Calculated properties

| formula | space group | system | functional | remark | result | measured |
|---|---|---|---|---|---|---|
| LiNbCo2 | Fm-3m | - | DFT-r2SCAN | - | magnetization M 0.0 μB per atom | - |
| Lu2NaO6Ta | P2_1, #4 | - | r2SCAN+rVV10 | - | V/N 12 A^3/atom | - |
| Co3CrH4O8 | P2_12_12_1, #19 | - | r2SCAN+rVV10 | - | E_form -1.4 eV atom⁻¹ | - |
| PtUO4 | P21/c | - | DFT-r2SCAN | - | magnetization M 0.0 μB per atom | - |
| B2CoIr | Pmc2_1, #26 | - | DFT-r2SCAN | - | bulk modulus B 323 GPa | - |
| Na2CuFeO4 | I-4 | - | r2SCAN+U | - | largest local moment 3.69 μB; volume magnetization μ_0M 0.00 T; E(lowest non-FM order) − E(FM) -42 meV per magnetic atom | - |
| Y2V2O7 | Fd-3m | - | r2SCAN+rVV10 | - | density ρ 5.24 g/cm³; energy of cohesion 6.81 eV atom⁻¹ | - |
| Ca4Sb2Te | I-42d, #122 | - | r2SCAN+rVV10 | - | magnetization M 0.0 μB per atom | - |
| ClMoO4Sm | C2/m, #12 | - | DFT-HSE06 | 4f levels left out | theoretical smallest valence-to-conduction band separation at the same k-point 4.42 eV | - |
| hexagonal barium titanium trisulfide | P6_3/mmc, #194 | - | r2SCAN+rVV10 | - | V/N 23 A^3/atom | volume = 22.92 Å³/atom (diffraction) |
| Li8Pd9Pb3 | C2/m | - | DFT-PBE | - | E_form -0.4 eV atom⁻¹ | - |
| Ac2N2Pt | I4/mmm, #139 | - | DFT-r2SCAN | - | magnetization M 0.0 μB per atom | - |
| CoGa4RuSc3 | P-6, #174 | - | DFT-r2SCAN | - | E_form -0.6 eV atom⁻¹ | - |
| CCaN2Si2 | P2_1, #4 | - | DFT-r2SCAN | - | E_form -1.0 eV atom⁻¹ | - |
| CsIrS2 | P6_3/mmc, #194 | - | DFT-r2SCAN | - | E_form -0.8 eV atom⁻¹ | - |
| Au3Ca3Sb4 | I-43d, #220 | - | DFT-PBE | - | E_form -0.7 eV atom⁻¹ | - |
| B4Co3W | Pm, #6 | - | DFT-r2SCAN | - | V/N 8 A^3/atom | - |
| MgNa2O12Si5 | C2, #5 | - | DFT-HSE06 | - | theoretical smallest valence-to-conduction band separation at the same k-point 6.95 eV | - |
| F6Pb2Zn | Cm, #8 | - | DFT-HSE06 | - | magnetization M 0.0 μB per atom | - |
| Fe4Ge4ThY | P4/mmm, #123 | - | DFT-PBEsol | - | E_form -0.5 eV atom⁻¹ | - |
| Ba7I6O4 | C2/m, #12 | - | r2SCAN+rVV10 | - | V/N 36 A^3/atom | - |
| Mg3ZnS4 | P63mc | - | r2SCANh | - | E_form -1.5 eV atom⁻¹ | - |
| LiSi | I41/a | - | DFT-r2SCAN | - | density ρ 1.87 g/cm³; energy above the convex hull of competing phases -8 meV per atom; energy of cohesion 3.33 eV atom⁻¹ | density = 1.852 g/cm³ |
| BaCu2S4Zr | Pc, #7 | - | DFT-r2SCAN | - | magnetization M 0.0 μB per atom | - |
| rock-salt manganous oxide | - | bands: r2scan | constrained RPA (on r2SCAN's bands without spin) | - | on-site Coulomb repulsion U in the frontier d bands from constrained RPA 5.5 eV; on-site exchange interaction J of the frontier d bands in the constrained random-phase approximation 0.57 eV; U/W for the frontier d manifold in the constrained random-phase approximation 1.12; ion-to-ion electron-transfer cost over the orbitals' spread due to hopping 2.29 | - |
| γ-disilver tungstate | Fd-3m, #227 | - | DFT-HSE06 | - | theoretical smallest valence-to-conduction band separation at the same k-point 3.36 eV; density ρ 7.32 g/cm³; energy above the convex hull of competing phases 8 meV per atom | band gap = 3.21 eV (powder, diffuse reflectance); Ag2WO4 (high-temperature, Pnn2): density = 7.88 g/cm³ |
| Ca3F3N | Pm-3m, #221 | - | r2SCANh | - | theoretical smallest valence-to-conduction band separation at the same k-point 3.26 eV; density ρ 2.92 g/cm³; energy above the convex hull of competing phases 33 meV per atom | - |
| Cl6GdRb3 | R-3c, #167 | - | r2SCAN+rVV10 | the magnetic order is undecided | magnetization M 0.7 μB per atom | - |
| LiY2PO6 | P21/c | - | DFT-HSE06 | - | theoretical smallest valence-to-conduction band separation at the same k-point 7.21 eV | - |
| K3Sb2Te3 | R3, #146 | - | r2SCAN+rVV10 | - | relative mass taken up as O2 in the first step 3.2 % | - |
| CsMn4N3 | P4/mmm, #123 | - | DFT-r2SCAN | - | largest local moment 3.41 μB; volume magnetization μ_0M 0.00 T; E(lowest non-FM order) − E(FM) -656 meV per magnetic atom | - |
| Li2PbYb | Fm-3m, #225 | - | r2SCAN+rVV10 | - | modulus of rigidity 28.7 GPa; elastic modulus (E) 67.9 GPa | - |